First-principles data

Nb$_{3}$Se$_{5}$Cl$_{7}$ (P2$_{1}$/m), lattice parameters and atomic positions from r2SCAN+rVV10; HISS; theoretical band gap 2.5 eV; vs measured: band gap 1.49 eV (monoclinic, 300 K)
L21-Ni$_{2}$TiAl; B3LYP; lattice constant a 5.897 Å; vs measured: a = 5.865 Å (L2_1)
EuZn$_{2}$P$_{2}$ (P$\bar{3}$m1); r2SCAN0; spin moment of Eu 6.92 μB
tetragonal Mo$_{5}$Si$_{3}$; DFT (LDA); volume 14 Å³ per atom; vs measured: volume 14.17 Å³/atom (diffraction)